Calculations on a neutral Zr vacancy in ZrCl3 (space group P63/mcm) (24-atom cell) with r2SCAN+D3(BJ) yield a mean outward shift of the defect site's first shell of neighbours of 0.046 Å and a largest shift of a host atom of 0.426 Å. With PET-OMat-S (machine-learned potential), we obtain for a (100) slab of TiNbO4 (space group I-4m2) (film 3.9 angstroms in thickness) a surface energy of 0.5 J/m². Calculations on a film with its surfaces parallel to the (10-10) planes of ScCuSi (ca. 11 Å thick, in the ordered crystal's own setting, outermost Sc sites occupied by Li) with r2SCAN+D3(BJ) yield a theoretical band gap of 0.0 eV. Calculations on a (0001) slab of hcp copper (film 16.6 angstroms in thickness) with PBE yield a work function of 4.8 eV. When Cu (Fm-3m) is measured, the work function is 4.47 eV. With PBE+D3(BJ), we obtain for a two-dimensional structure of lithium hydroxide (space group P4/nmm) (2L) a cleavage energy of 0.5 J/m². With r²SCAN, we obtain for In substituting for Ge (site 2 of 3) in Ge3BrI5 (space group P3m1) (8.33% In) (remark: doubtful: the moment doesn't fit the electron count, so bands are partly filled on this k-mesh) a net spin moment of the cell of 0.778 μB and a largest spin moment on one atom of 0.244 μB. With PBE, we obtain for a (110) slab of AgPS3 (space group C2/m) (film 17.0 angstroms in thickness) an ionization energy of 5.7 eV. With r²SCAN, we obtain for YScN2 (space group C2/m) a formation energy of -2.1 eV per atom. Calculations on a sheet of Ga2TeSe (space group R3m) (4 layers) with LDA (remark: doubtful) yield an electron affinity of 4.3 eV. With PBEsol, we obtain for a neutral Ga vacancy in InGaN2 (space group Pmc21) (32-atom cell) a net spin moment of the cell of 3 μB and a largest spin moment on one atom of 0.434 μB. Calculations on a two-dimensional structure of In2NCl (space group Pmn2_1) (number of layers: 1) with PBE+D3(BJ) yield an electron affinity of 4.6 eV. Calculations on a neutral Li antisite on the Hg site in NaLiHg (space group P-6m2) (periodic cell with 36 atoms) with PBE yield a density of states within about 0.4 eV of the Fermi level of 0.451 states/eV per atom. Calculations on a (0001) slab of beta-silicon nitride (film 7.3 angstroms in thickness) with AM05 (remark: doubtful: it includes the strain energy of another functional's geometry) yield a surface energy of 2.9 J/m². Measurements on Si3N4 (phase not stated) find a mean surface energy of 1.8 J/m² (powder, clean, not oxidised). With r²SCAN, we obtain for a neutral As vacancy (site 4 of 5) in In6PAs5 (space group P3m1) (periodic cell with 36 atoms) a mean outward shift of the defect site's first shell of neighbours of -0.318 Å and a largest shift of a host atom of 0.367 Å. With LDA, we obtain for zinc germanium nitride (space group R3m) (remark: doubtful: it includes the strain energy of another functional's geometry) a formation energy of -0.4 eV per atom. Calculations on CoNiGeSi (space group Pmc2_1) with PET-OMat-S (machine-learned potential) yield a shear modulus (Hill average) of 69.49 GPa, a Young's modulus (Hill average) of 182.3 GPa, a Poisson's ratio (Hill average) of 0.311, a longitudinal speed of sound in a polycrystal of 5.962 km/s, a transverse speed of sound in a polycrystal of 3.119 km/s and an elastic Debye temperature of 445.4 K. With PET-OMat-S (machine-learned potential), we obtain for a (100) slab of K5Sr2Bi3 (space group I4/mmm) (film 5.7 angstroms in thickness) a surface energy of 0.2 J/m². Calculations on a film with its surfaces parallel to the (11-20) planes of PtNiAl3 (approximately 8 Å thick, with Ru on the outermost Al sites) with PBE yield a theoretical band gap of 0.0 eV. With PBE0@PBE, we obtain for a (10-10) slab of 2H-gallium phosphide (film 6.7 angstroms in thickness) an ionization energy of 6.1 eV. Experiment gives GaP (F-43m) an ionisation energy of 6 eV (approximate). Calculations on a film with its surfaces parallel to the (100) planes of gallium(III) oxide (approximately 12 Å thick, with In on the outermost Ga sites) with AM05 yield an electron affinity of 4.8 eV. With LDA, we obtain for a two-dimensional structure of α-tin monoselenide (2L) an ionization energy of 4.7 eV. In the lab, SnSe (orthorhombic (GeS-type, Pnma)) shows an ionisation energy of 4.92 eV ((100) face, XPS secondary cut-off). With LDA, we obtain for ordered InTe0.5Se0.5 (space group P6_3mc) a volume of 31 Å³ per atom. With PET-OMAD-S (machine-learned potential), we obtain for a (001) slab of orthorhombic dicalcium stannide (film 4.8 angstroms in thickness) a surface energy of 0.7 J/m². With PBE, we obtain for a (11-20) slab of NaLaOSe (space group R3m) (film 16.0 angstroms in thickness) an ionization energy of 4.0 eV.